Simulation summary

r2SCAN gives YTiPt6 in P4/mmm a room-temperature resistivity of 17 μΩ-cm.
r2SCAN predicts that orthorhombic AlScCa2Se5 in Cmc21 has an electron Fröhlich coupling constant of 1.92, an electron polaron binding energy of 53 meV, an effective mass of the electron polaron of 0.89 mₑ, a hole–LO-phonon Fröhlich coupling α_h of 1.98, a binding energy of the hole polaron of 56 meV and a polaron mass for holes of 1.1 mₑ.
r2SCAN predicts that orthorhombic Pt2MgCa2 in Immm has an ω_max of 322 cm^-1, a first moment of the normalized phonon density of states of 150 cm^-1, a Debye temp. (from avg. phonon frequency) of 287 K, a largest frequency gap in the phonon band structure of 25 cm^-1, a zero-point vibrational energy of 27.9 meV atom⁻¹ and a c_V(298 K) of 0.239 kJ/(kg K).
r2SCAN predicts that monoclinic silicon dioxide (SiO2) in P21/c has an atomic volume of 14 Å^3/atom. In the lab, SiO2 (P3121) shows a volume of 12.58 Å³/atom (diffraction).